Computed values

Q: What does r²SCANh give for YSc2AlN4 (Cmmm) (+2.4% biaxial strain in the (010) plane)?
A: The theoretical smallest direct gap is 1.276 eV.

Q: What does HSEsol give for HgBe3STe3 (Amm2)?
A: The theoretical smallest direct gap is 1.437 eV.

Q: What does MS2 give for aluminum arsenide (+4.5% shear strain between [001] and [110])?
A: The theoretical smallest direct gap is 2.456 eV.
In the lab, unstrained AlAs (zinc blende, F-43m) shows a smallest direct gap of 3.03 eV (300 K).

Task: estimate the GW (G0W0 from HSE06) result for chalcopyrite CuInS2 (I-42d) (+1% biaxial strain in the (001) plane).
Answer: theoretical smallest direct gap 1.001 eV
As measured, unstrained CuInS2 (chalcopyrite, I-42d) has a band gap of 1.53 eV (single crystal, 300 K, spectroscopic ellipsometry).

Task: estimate the hybrid DFT (HSE06) result for CdGaSbSe (R3m) (on the lattice of CdGaAsSe).
Answer: theoretical smallest direct gap 1.212 eV

Q: What does HISS give for MgCa3O4 (P-43m) (on the lattice of MgCd3O4)?
A: The theoretical smallest direct gap is 5.489 eV.

Q: What does optB88-vdW give for Mg5CdO6 (P2/m) (on the lattice of Mg5ZnO6)?
A: The theoretical smallest direct gap is 3.276 eV.

Q: What does optPBE-vdW give for SeOF2 (Pca21)?
A: The theoretical smallest direct gap is 4.188 eV.

Task: estimate the HSEsol+SOC result for CaSF (C2/m).
Answer: theoretical smallest direct gap 3.063 eV, shear modulus (Hill average) 23.62 GPa, Young's modulus (Hill average) 63.52 GPa and Poisson's ratio (Hill average) 0.345

Q: What does hybrid DFT (HSE06) give for GaAlS2Se (Cm) (+1.2% uniaxial strain along [010])?
A: The theoretical smallest direct gap is 3.103 eV.

Task: estimate the mBJ result for SiSn (Pmma) (at 4 GPa) (remark: doubtful: the gap is so narrow that the bands may be crossed or inverted).
Answer: theoretical smallest direct gap 0.205 eV

Q: What does DD-r²SCANH+SOC give for FrLaO2 (P63/mmc)?
A: The theoretical smallest direct gap is 5.045 eV.

Q: What does HISS+SOC give for WMo2S2Se4 (Cm) (+2.4% uniaxial strain along [010], other dimensions held)?
A: The theoretical smallest direct gap is 1.629 eV.

Task: estimate the r²SCAN+D4 result for Al5P2AsSb2 (R3m).
Answer: theoretical smallest direct gap 0.925 eV

Q: What does hybrid DFT (HSE06) give for Cu2ZnSnSe3S (Cm)?
A: The theoretical smallest direct gap is 0.803 eV.
In the lab, Cu2ZnSn(S0.25Se0.75)4 (alloy, kesterite, I-4) shows an optical gap of 1.1 eV (film, solar cell absorber, S/(S+Se) ratio by EDS, external quantum efficiency).

Q: What does HSE12 give for m-hafnia (+3% uniaxial strain along [001])?
A: The theoretical smallest direct gap is 6.313 eV.
Experiment gives unstrained HfO2 (monoclinic, P21/c) a smallest direct gap of 5.61 eV (powder, 300 K, diffuse reflectance).

Task: estimate the TPSSh result for InGaSTe2 (Cc) (-1.5% biaxial strain in the (001) plane, other dimensions held).
Answer: theoretical smallest direct gap 1.987 eV

Q: What does DFT (LDA) give for wurtzite SiGe (P63mc) (-1.2% biaxial strain in the (0001) plane)?
A: The theoretical smallest direct gap is 0.568 eV.

Task: estimate the DFT (PBEsol) result for Zn2PBr (I-42d).
Answer: theoretical smallest direct gap 1.753 eV

Q: What does HSE06+D3 give for selenium dioxide (Pmc21)?
A: The theoretical smallest direct gap is 5.549 eV.

Task: estimate the hybrid DFT (HSE06) result for Ga2Al3As5 (R3m) (at 4 GPa).
Answer: theoretical smallest direct gap 2.315 eV

Q: What does DFT (r2SCAN) give for Pb3Se2Te (P21/m)?
A: The theoretical smallest direct gap is 0.820 eV.

Q: What does hybrid DFT (HSE06) give for double perovskite LiLa2NbO6 (-1% biaxial strain in the (001) plane)?
A: The theoretical smallest direct gap is 5.186 eV.

Task: estimate the DFT (LDA) result for Na3Li2I5 (Imm2).
Answer: theoretical smallest direct gap 3.081 eV

Task: estimate the hybrid DFT (HSE06) result for YSeCl (F-43m).
Answer: theoretical smallest direct gap 3.432 eV and median energy of the optical transitions 6.878 eV

Q: What does hybrid DFT (HSE06) give for Ag2CdGeTe2Se2 (C2)?
A: The theoretical smallest direct gap is 0.729 eV.

Q: What does LC-ωPBE give for Ba3La4Se9 (R3)?
A: The theoretical smallest direct gap is 7.685 eV.

Task: estimate the r²SCAN+rVV10 result for Ga4AlSbAs4 (R3m).
Answer: theoretical smallest direct gap 0.225 eV

Q: What does hybrid DFT (HSE06) give for AlSb (P42/mnm) (on the lattice of GaSb)?
A: The theoretical smallest direct gap is 1.635 eV.
Experiment gives unstrained AlSb (phase not stated) a smallest direct gap of 2.3 eV (0 K, at zone centre).

Task: estimate the ωB97X result for Zn2CdHgS3Se (Amm2) (+1.5% biaxial strain in the (100) plane).
Answer: theoretical smallest direct gap 5.873 eV, energy relative to the unstrained cell 3.117 meV/atom and mean in-plane stress, positive in tension 1.786 GPa

Q: What does r²SCAN0 give for MgCd2Se2Te (Cm) (on the lattice of MgZn2Se2Te)?
A: The theoretical smallest direct gap is 3.233 eV.

Task: estimate the DFT (LDA) result for calcium fluoride (Fm-3m) (+2.25% shear strain between [110] and [001]).
Answer: theoretical smallest direct gap 7.591 eV
When unstrained CaF2 (Fm-3m) is measured, the smallest direct gap is 12.1 eV (far-UV reflectance).